First-principles data

Formula, Symmetry, lab value, Method, Result
CeCoIn₅, P4/mmm, -, BLYP, enthalpy of formation -0.21 eV per atom
chalcopyrite CuAlTe₂, -, "a = 5.976, c = 11.8 Å (chalcopyrite, 298 K)", hybrid DFT (HSE06), length of lattice vector a 6.074 Å; cell length c 12.000 Å
D022 TaPd₃, -, volume = 15.01 Å³/atom (diffraction), vdW-DF-cx, volume per atom 15.0 Å³/atom
Pb3BiV3O12, Cc, -, optB88-vdW, volume per atom 16.6 Å³/atom